* Ga₂Al₄N₃P₃ [Cm]: PBEsol B0 123 GPa
* HfTi₃Ga₂N₂ [P3m1], at the lattice parameters of HfV₃Ga₂N₂: PBEsol electron-phonon resistivity at 300 K 19.0 micro-ohm cm
* YCdCu [I4mm]: r²SCAN calculated density 7.089 g/cc, average nearest-neighbor distance ⟨dNN⟩ 2.847 Å, unit cell dimension a 3.392 Å, unit cell dimension c 10.79 Å, average Cd-site bond length (14 nearest neighbors) 3.206 Å
* LuFeNO [P4/mmm]: PET-OMat-S (machine-learned potential) minimum optical phonon frequency ω_min at the Γ point (imaginary modes negative) 126.5 cm^-1
* LaAuZn₂Al [Imm2]: PBEsol (remark: without LO-TO splitting) highest-frequency Γ mode without LO–TO splitting 259 cm^-1
* HfZrCB [P4/mmm]: r²SCAN V/N 13.5 Å³ per atom
* Li₂PbGeS₄ [I4̄2m]: HSE06 calculated density 4.200 g/cc, average nearest-neighbor distance ⟨dNN⟩ 2.380 Å, unit cell dimension a 6.509 Å, unit cell dimension c 7.876 Å, avg. distance from S to its 3 NNs 2.374 Å; vs measured: density = 4.244 g/cm³ (tetragonal, 173 K, calculated from X-ray cell), a = 6.522, c = 7.76 Å (tetragonal, 173 K)
* Ba₂SrIn₂O₆ [C2/m]: PBEsol minimum optical phonon frequency ω_min at the Γ point (imaginary modes negative) -89.74 cm^-1
* TiPdCuIn [F4̄3m]: PET-OMat-S (machine-learned potential) (remark: without LO-TO splitting) highest-frequency Γ mode without LO–TO splitting 191 cm^-1
* PtS [P42/mmc], -2.4% biaxial strain in the (110) plane: optB86b-vdW (remark: without LO-TO splitting) highest-frequency Γ mode without LO–TO splitting 479 cm^-1
* ZrAuIn [P6₃/mmc]: HSE06 theoretical energy gap 0.00 eV
* Ti₃S₅Se [Cm]: optB88-vdW (remark: doubtful: it includes the strain energy of another functional's geometry) formation enthalpy -1.57 eV per atom
* In₃B₃AlAs₇ [R3m]: PBEsol V/N 20.8 Å³ per atom
* CaClI [C2/m], at 2 GPa: HSE06+D3 (remark: without LO-TO splitting) highest-frequency Γ mode without LO–TO splitting 254 cm^-1
* Ta₃Mo₂ [I4/mmm]: mBEEF N(E) within ~0.2 eV of EF 0.825 states/eV per atom
* Be₂Mg₂Se₃Te [R3m]: rSCAN theoretical direct gap Eg,dir 1.669 eV
* NbV2C2 [R-3m]: r²SCAN calculated density 6.532 g/cc, average nearest-neighbor distance ⟨dNN⟩ 2.058 Å, unit cell dimension a 3.022 Å, unit cell dimension c 21.10 Å, average Nb-site bond length (6 nearest neighbors) 2.234 Å
* chalcopyrite BeSiN2 [I-42d], +1.5% biaxial strain in the (100) plane: PET-OMat-S (machine-learned potential) V/N 8.6 Å³ per atom; vs measured: unstrained BeSiN2 (Pna21): volume = 8.36 Å³/atom (diffraction)
* MgCdHf₂O₆ [Amm2]: PBEsol average high-frequency dielectric constant 4.807, directionally averaged long-wavelength refractive index 2.192
* Al₂B₃P₄N [R3m]: HSE06 minimum optical phonon frequency ω_min at the Γ point (imaginary modes negative) -152.9 cm^-1
* MgHg₃O₄ [Cmcm]: MACE-MPA-0 (machine-learned potential) (remark: doubtful: it relaxed to a cell whose proportions differ from the given one's by over 8%) G_VRH 13.30 GPa, aggregate Young's modulus Y (VRH) 37.73 GPa, Poisson's ratio (Voigt–Reuss–Hill average) 0.418, aggregate compressional wave velocity VP 3.397 km/s, S-wave velocity of the polycrystalline material 1.272 km/s, ΘD (elastic) 165.8 K
* 15R-carborundum, uniaxially strained by -1.6% along [112̄0]: r²SCAN V/N 10.2 Å³ per atom; vs measured: unstrained SiC (P3m1): volume = 10.33 Å³/atom (diffraction)
* In₂Ga₂S₃Se [Cm]: HSE06 theoretical energy gap 1.85 eV
* epsilon1-tricopper germanide [Pmmn], biaxially strained by -1.5% in the (001) plane: PBEsol V/N 12.1 Å³ per atom
* Pt6CdAg3 [Pm], +1.5% biaxial strain in the (010) plane: PET-OMAD-S (machine-learned potential) V/N 16.0 Å³ per atom
* PtPdCu₆ [P4/mmm], at the lattice parameters of PtNiCu₆: AM05 N(E) within ~0.2 eV of EF 0.408 states/eV per atom
* Si₃GeTe₄I₄ [P1]: r2SCAN+D3(BJ) calculated density 4.531 g/cc, average nearest-neighbor distance ⟨dNN⟩ 2.450 Å, unit cell dimension a 7.798 Å, length of lattice vector b 7.867 Å, unit cell dimension c 8.039 Å, avg. distance from Si to its 4 NNs 2.465 Å
* Ag₂In₂SeS₃ [C2], +1.5% (001) biaxial strain, out-of-plane dimension fixed: HSE12 (remark: without LO-TO splitting) highest-frequency Γ mode without LO–TO splitting 319 cm^-1
* BaPdBi₂O₆ [R3]: PBEsol (remark: without LO-TO splitting) highest-frequency Γ mode without LO–TO splitting 598 cm^-1
* Pb₂SeTe [R3̄m]: PET-OMAD-S (machine-learned potential) Tr(κL)/3 at 300 K 1.551 W m⁻¹ K⁻¹, κph(300 K) perpendicular to the c axis 1.464 W m⁻¹ K⁻¹, lattice thermal conductivity κL along c at 300 K 1.724 W m⁻¹ K⁻¹, isotropic average of the lattice thermal conductivity tensor at 300 K in the absence of isotopic disorder 1.554 W m⁻¹ K⁻¹; vs measured: PbTe0.5Se0.5 (alloy, Fm-3m): thermal conductivity = 0.88 W/(m K) (295 K, less the electrons' part)
* Zr8FeNiCo2 [P422]: PET-OMat-S (machine-learned potential) formation enthalpy -0.25 eV per atom
* K₂SnNbO₆ [Fm3̄m]: HSE12s N(E) within ~0.2 eV of EF 0.456 states/eV per atom